| Crystal | Space group | System | measured | Functional | Remark | Result |
|---|---|---|---|---|---|---|
| Cd1 S2 Zn1 | I-42d, tetragonal | - | - | Stillinger-Weber (force field) | - | modulus of rigidity (Hill average) 34.01 GPa; isotropic Young's modulus in the Voigt–Reuss–Hill (VRH) scheme 88.10 GPa; elastic stiffness coefficient c11 110.8 GPa; elastic stiffness coefficient c12 54.62 GPa; elastic stiffness coefficient c13 51.94 GPa; elastic stiffness coefficient c33 107.5 GPa |
| Co1 Fe1 Ni1 Pt1 | Pmmm, orthorhombic | - | - | SevenNet-l3i5 (machine-learned potential) | - | modulus of rigidity (Hill average) 80.34 GPa; isotropic Young's modulus in the Voigt–Reuss–Hill (VRH) scheme 212.9 GPa |
| Cs1 Li1 O6 Ta2 | Fm-3m, cubic | - | - | MACE-MPA-0 (machine-learned potential) | - | modulus of rigidity (Hill average) 109.7 GPa; isotropic Young's modulus in the Voigt–Reuss–Hill (VRH) scheme 272.9 GPa; Hill-averaged Poisson ratio 0.244; vL (polycrystal) 6.608 km s⁻¹; transverse elastic wave velocity in the polycrystal 3.844 km s⁻¹; Debye temperature from elastic constants 534.9 K |
| PbMg4Se5 | Imm2 | - | - | MACE-MPA-0 (machine-learned potential) | - | modulus of rigidity (Hill average) 9.76 GPa; isotropic Young's modulus in the Voigt–Reuss–Hill (VRH) scheme 27.08 GPa; Hill-averaged Poisson ratio 0.387; vL (polycrystal) 3.663 km s⁻¹; transverse elastic wave velocity in the polycrystal 1.572 km s⁻¹; Debye temperature from elastic constants 171.3 K |
| cubic perovskite yttrium monoaluminate | Pm-3m, cubic | - | - | MACE-MPA-0 (machine-learned potential) | - | modulus of rigidity (Hill average) 128.0 GPa; isotropic Young's modulus in the Voigt–Reuss–Hill (VRH) scheme 314.0 GPa; elastic stiffness coefficient c11 346.2 GPa; elastic stiffness coefficient c12 113.6 GPa; elastic stiffness coefficient c44 136.5 GPa; Hill-averaged Poisson ratio 0.226 |
| Mg2 Se3 Te1 Zn2 | Cm, monoclinic | - | - | PET-MAD-S 1.6 (machine-learned potential) | - | modulus of rigidity (Hill average) 20.82 GPa; isotropic Young's modulus in the Voigt–Reuss–Hill (VRH) scheme 54.82 GPa; Hill-averaged Poisson ratio 0.317; vL (polycrystal) 4.229 km s⁻¹; transverse elastic wave velocity in the polycrystal 2.191 km s⁻¹; Debye temperature from elastic constants 246.4 K |
| CdZn5S3Se3 | Cm | - | - | Stillinger-Weber (force field) | - | modulus of rigidity (Hill average) 35.32 GPa; isotropic Young's modulus in the Voigt–Reuss–Hill (VRH) scheme 92.38 GPa; Hill-averaged Poisson ratio 0.308; vL (polycrystal) 5.134 km s⁻¹; transverse elastic wave velocity in the polycrystal 2.706 km s⁻¹; Debye temperature from elastic constants 320.7 K |
| Cd1 Hg1 S1 Se1 | P3m1, trigonal | - | - | GGA-PBEsol | doubtful | modulus of rigidity (Hill average) 14.64 GPa; isotropic Young's modulus in the Voigt–Reuss–Hill (VRH) scheme 40.36 GPa; elastic stiffness coefficient c11 76.10 GPa; elastic stiffness coefficient c12 48.90 GPa; elastic stiffness coefficient c13 39.86 GPa; elastic stiffness coefficient c33 88.55 GPa |
| Cd3 S5 Se3 Zn5 | Cm, monoclinic | - | - | Stillinger-Weber (force field) | - | modulus of rigidity (Hill average) 34.38 GPa; isotropic Young's modulus in the Voigt–Reuss–Hill (VRH) scheme 89.06 GPa |
| Hf2 O8 Ta1 Ti1 | Pmmm, orthorhombic | - | - | PET-OMat-S (machine-learned potential) | - | modulus of rigidity (Hill average) 97.46 GPa; isotropic Young's modulus in the Voigt–Reuss–Hill (VRH) scheme 254.4 GPa; Hill-averaged Poisson ratio 0.305; vL (polycrystal) 6.519 km s⁻¹; transverse elastic wave velocity in the polycrystal 3.451 km s⁻¹; Debye temperature from elastic constants 500.6 K |
| Mg2 Pb1 S1 Se2 | Cmc21, orthorhombic | - | - | PET-OMAD-S (machine-learned potential) | - | modulus of rigidity (Hill average) 6.51 GPa; isotropic Young's modulus in the Voigt–Reuss–Hill (VRH) scheme 18.28 GPa; Hill-averaged Poisson ratio 0.405; vL (polycrystal) 3.035 km s⁻¹; transverse elastic wave velocity in the polycrystal 1.215 km s⁻¹; Debye temperature from elastic constants 134.9 K |
| cubic BaZrO3 | Pm-3m | on the lattice of SrZrO3 | unstrained BaZrO3 (Pm-3m): shear modulus = 97.2 GPa (polycrystal, 96% dense, 298 K), Young's modulus = 240.5 GPa (polycrystal, 96% dense, 298 K), Poisson's ratio = 0.237 (polycrystal, 96% dense, 298 K) | MACE-MPA-0+D3(BJ) (machine-learned potential) | - | modulus of rigidity (Hill average) 98.79 GPa; isotropic Young's modulus in the Voigt–Reuss–Hill (VRH) scheme 252.0 GPa; elastic stiffness coefficient c11 360.9 GPa; elastic stiffness coefficient c12 100.2 GPa; elastic stiffness coefficient c44 81.97 GPa; Hill-averaged Poisson ratio 0.276 |
| ZrO2 | P42/nmc | - | Young's modulus = 200 GPa (TZP ceramic); ZrO2 (monoclinic, P21/c): shear modulus = 96 GPa (polycrystal, 298 K) | GGA-PBEsol | - | modulus of rigidity (Hill average) 76.91 GPa; isotropic Young's modulus in the Voigt–Reuss–Hill (VRH) scheme 203.4 GPa; elastic stiffness coefficient c11 372.7 GPa; elastic stiffness coefficient c12 223.4 GPa; elastic stiffness coefficient c13 65.43 GPa |
| Co2 Ni1 Sn6 | P-3m1, trigonal | - | - | PET-OMat-S (machine-learned potential) | - | modulus of rigidity (Hill average) 33.06 GPa; isotropic Young's modulus in the Voigt–Reuss–Hill (VRH) scheme 88.14 GPa; elastic stiffness coefficient c11 129.3 GPa; elastic stiffness coefficient c12 64.81 GPa; elastic stiffness coefficient c13 70.16 GPa; elastic stiffness coefficient c33 123.2 GPa |
| Al1 As2 Bi2 Ga2 In1 | Pm, monoclinic | - | - | DFT-LDA | doubtful | modulus of rigidity (Hill average) 27.94 GPa; isotropic Young's modulus in the Voigt–Reuss–Hill (VRH) scheme 71.60 GPa; Hill-averaged Poisson ratio 0.282; vL (polycrystal) 3.790 km s⁻¹; transverse elastic wave velocity in the polycrystal 2.089 km s⁻¹; Debye temperature from elastic constants 229.6 K |
| Al1 K1 Te2 | P3m1, trigonal | - | - | SevenNet-0 (machine-learned potential) | - | modulus of rigidity (Hill average) 4.10 GPa; isotropic Young's modulus in the Voigt–Reuss–Hill (VRH) scheme 11.44 GPa; elastic stiffness coefficient c11 27.00 GPa; elastic stiffness coefficient c12 13.92 GPa; elastic stiffness coefficient c13 10.29 GPa; elastic stiffness coefficient c33 43.24 GPa |
| Ba1 Ca2 Pb1 S1 | P4/mmm, tetragonal | - | - | MACE-MPA-0 (machine-learned potential) | - | modulus of rigidity (Hill average) 15.32 GPa; isotropic Young's modulus in the Voigt–Reuss–Hill (VRH) scheme 38.48 GPa; elastic stiffness coefficient c11 60.88 GPa; elastic stiffness coefficient c12 15.58 GPa; elastic stiffness coefficient c13 5.31 GPa; elastic stiffness coefficient c33 62.54 GPa |
| Na4 Pt1 Ru1 Sb4 | C2/m, monoclinic | - | - | MACE-MPA-0 (machine-learned potential) | - | modulus of rigidity (Hill average) 11.17 GPa; isotropic Young's modulus in the Voigt–Reuss–Hill (VRH) scheme 29.80 GPa; Hill-averaged Poisson ratio 0.333; vL (polycrystal) 2.816 km s⁻¹; transverse elastic wave velocity in the polycrystal 1.408 km s⁻¹; Debye temperature from elastic constants 159.2 K |
| Al1 In1 N6 Y4 | P3m1, trigonal | - | - | PET-OMat-S (machine-learned potential) | - | modulus of rigidity (Hill average) 36.97 GPa; isotropic Young's modulus in the Voigt–Reuss–Hill (VRH) scheme 100.5 GPa; elastic stiffness coefficient c11 171.4 GPa; elastic stiffness coefficient c12 96.89 GPa; elastic stiffness coefficient c13 102.1 GPa; elastic stiffness coefficient c33 134.8 GPa |
| C2 Nb1 Si1 | P63mc, hexagonal | - | - | SevenNet-0 (machine-learned potential) | doubtful: it relaxed to a cell whose proportions differ from the given one's by over 8% | modulus of rigidity (Hill average) 59.03 GPa; isotropic Young's modulus in the Voigt–Reuss–Hill (VRH) scheme 160.2 GPa; elastic stiffness coefficient c11 287.6 GPa; elastic stiffness coefficient c12 143.1 GPa; elastic stiffness coefficient c13 159.2 GPa; elastic stiffness coefficient c33 203.7 GPa |
| Ge1 O7 Sc2 Sn1 | Cm, monoclinic | - | - | MACE-MPA-0 (machine-learned potential) | - | modulus of rigidity (Hill average) 43.08 GPa; isotropic Young's modulus in the Voigt–Reuss–Hill (VRH) scheme 115.1 GPa; Hill-averaged Poisson ratio 0.336; vL (polycrystal) 6.369 km s⁻¹; transverse elastic wave velocity in the polycrystal 3.165 km s⁻¹; Debye temperature from elastic constants 440.8 K |
| Sr3ZnFe2O6 | P4/mmm | - | - | PET-OMat-S (machine-learned potential) | - | modulus of rigidity (Hill average) 53.96 GPa; isotropic Young's modulus in the Voigt–Reuss–Hill (VRH) scheme 135.5 GPa; elastic stiffness coefficient c11 195.4 GPa; elastic stiffness coefficient c12 108.6 GPa; elastic stiffness coefficient c13 30.10 GPa; elastic stiffness coefficient c33 141.1 GPa |
| cubic indium mononitride | - | - | - | GGA-PBEsol | - | modulus of rigidity (Hill average) 52.59 GPa; isotropic Young's modulus in the Voigt–Reuss–Hill (VRH) scheme 139.9 GPa; elastic stiffness coefficient c11 174.4 GPa; elastic stiffness coefficient c12 118.9 GPa; elastic stiffness coefficient c44 80.55 GPa |
| Ag4 Cu1 Ni1 Sb2 | Pmm2, orthorhombic | - | - | MACE-MPA-0 (machine-learned potential) | - | modulus of rigidity (Hill average) 15.10 GPa; isotropic Young's modulus in the Voigt–Reuss–Hill (VRH) scheme 42.77 GPa; Hill-averaged Poisson ratio 0.416; vL (polycrystal) 3.379 km s⁻¹; transverse elastic wave velocity in the polycrystal 1.282 km s⁻¹; Debye temperature from elastic constants 165.2 K |
| Ir2GeSi | Pmn21 | - | - | PET-OMat-S (machine-learned potential) | - | modulus of rigidity (Hill average) 76.84 GPa; isotropic Young's modulus in the Voigt–Reuss–Hill (VRH) scheme 203.2 GPa |
| Na4BaS2Br2 | P4/mmm | - | - | PET-MAD-S 1.6 (machine-learned potential) | doubtful: the cell is unstable against strain in DFT | modulus of rigidity (Hill average) 7.77 GPa; isotropic Young's modulus in the Voigt–Reuss–Hill (VRH) scheme 20.77 GPa; elastic stiffness coefficient c11 32.91 GPa; elastic stiffness coefficient c12 19.21 GPa; elastic stiffness coefficient c13 14.13 GPa; elastic stiffness coefficient c33 30.29 GPa |
| body-centered cubic molybdenum | - | - | shear modulus = 125 GPa (bcc, polycrystal), Young's modulus = 320 GPa (bcc, 293 K), C11 = 460 GPa (bcc, single crystal, 298 K), C12 = 168 GPa (single crystal, 298 K), C44 = 110 GPa (bcc), Poisson's ratio = 0.32 (isotropic) | CHGNet 0.3.0 (machine-learned potential) | - | modulus of rigidity (Hill average) 48.16 GPa; isotropic Young's modulus in the Voigt–Reuss–Hill (VRH) scheme 136.9 GPa; elastic stiffness coefficient c11 366.6 GPa; elastic stiffness coefficient c12 254.4 GPa; elastic stiffness coefficient c44 43.48 GPa; Hill-averaged Poisson ratio 0.422 |
| PbHgTe2 | P4/mmm | on the lattice of CdHgTe2 | - | MACE-MPA-0 (machine-learned potential) | - | modulus of rigidity (Hill average) 16.95 GPa; isotropic Young's modulus in the Voigt–Reuss–Hill (VRH) scheme 46.52 GPa; elastic stiffness coefficient c11 85.68 GPa; elastic stiffness coefficient c12 67.09 GPa; elastic stiffness coefficient c13 33.54 GPa; elastic stiffness coefficient c33 106.3 GPa |
| zinc blende SiGe | - | - | - | GFN1-xTB (tight binding) | - | modulus of rigidity (Hill average) 39.03 GPa; isotropic Young's modulus in the Voigt–Reuss–Hill (VRH) scheme 100.0 GPa; elastic stiffness coefficient c11 114.3 GPa; elastic stiffness coefficient c12 57.36 GPa; elastic stiffness coefficient c44 48.22 GPa |
| Co3 Ir1 Si4 | R3, rhombohedral | - | - | SevenNet-l3i5 (machine-learned potential) | - | modulus of rigidity (Hill average) 67.09 GPa; isotropic Young's modulus in the Voigt–Reuss–Hill (VRH) scheme 182.8 GPa; elastic stiffness coefficient c11 318.7 GPa; elastic stiffness coefficient c12 171.0 GPa; elastic stiffness coefficient c13 171.0 GPa; elastic stiffness coefficient c33 326.4 GPa |
| Al1 As3 Ga2 | Cm, monoclinic | - | - | GFN1-xTB (tight binding) | - | modulus of rigidity (Hill average) 27.78 GPa; isotropic Young's modulus in the Voigt–Reuss–Hill (VRH) scheme 71.94 GPa; max. Γ phonon freq. (computed cell) 320.6 cm⁻¹; total energy with respect to the Imm2-ordered phase 2.591 meV atom⁻¹ |
| ZnSiN2 | R3m | - | - | PET-MAD-S 1.6 (machine-learned potential) | - | modulus of rigidity (Hill average) 98.30 GPa; isotropic Young's modulus in the Voigt–Reuss–Hill (VRH) scheme 250.7 GPa; elastic stiffness coefficient c11 347.9 GPa; elastic stiffness coefficient c12 112.5 GPa; elastic stiffness coefficient c13 95.46 GPa; elastic stiffness coefficient c33 369.8 GPa |